Calculated properties

Calculations on CoAl7 [Fm-3m] (on the lattice of CoPd7) with GGA-PBEsol yield a DOS near E_F (about ±0.2 eV) of 0.512 states/eV per atom and a largest single-site spin moment (m_max) of 0.000 Bohr magnetons. With PET-OMat-S (machine-learned potential), we obtain for ordered CdS₀.₇₅Te₀.₂₅ [Cm, No. 8] a ΔH_f of -0.57 eV per atom. With HSE, we obtain for ordered Sn₀.₂₅Ge₀.₇₅ [P4̄m2, No. 115] a DOS near E_F (about ±0.2 eV) of 0.015 states/eV per atom. With DFT-LDA, we obtain for rhombohedral LaFeO3 [R-3c] a DOS near E_F (about ±0.4 eV) of 0.648 states/eV per atom, a degree of spin polarisation around E_F of -57.51 % and a largest single-site spin moment (m_max) of 2.837 Bohr magnetons. When LaFeO3 (Pnma) is measured, the ordered moment is 4.4 μB (for Fe, 110 K, neutron powder diffraction). With vdW-DF, we obtain for La2ScSnN [P4/mmm] a ΔH_f of -1.07 eV per atom. With r²SCAN, we obtain for AcH₆Rh [R3̄m, No. 166] a cell volume per atom of 10.1 Å^3/atom. With HSE, we obtain for ordered Sn₀.₅Ge₀.₄Si₀.₁ [R3m, No. 160] a cell volume per atom of 28.6 Å^3/atom. Calculations on Al₃Ni₂Ti [P3̄m1, No. 164] with DFT-LDA yield a ΔH_f of -0.54 eV per atom. Calculations on Al₃CuNiRu [P3m1, No. 156] with GGA-PBEsol (remark: without LO-TO splitting) yield a maximum zone-center phonon frequency (no LO-TO splitting) of 348 cm-1. With GGA-PBEsol, we obtain for CsHgNaO₂ [I4mm, No. 107] a m_h* (harmonic average over directions) of 1.440 mₑ. With r²SCAN, we obtain for Au₃In [Pmmn, No. 59] (P = 3 GPa) a cell volume per atom of 18.0 Å^3/atom. As measured, Au3In (Pmmn) at ambient pressure has a volume of 17.98 Å³/atom (diffraction). Calculations on ordered Ba₀.₈Ca₀.₂Te [I4/mmm, No. 139] (+1.6% isotropic strain within the (110) plane) with r²SCAN yield a softest optical mode frequency at q = 0 (negative if unstable) of 20.73 cm-1.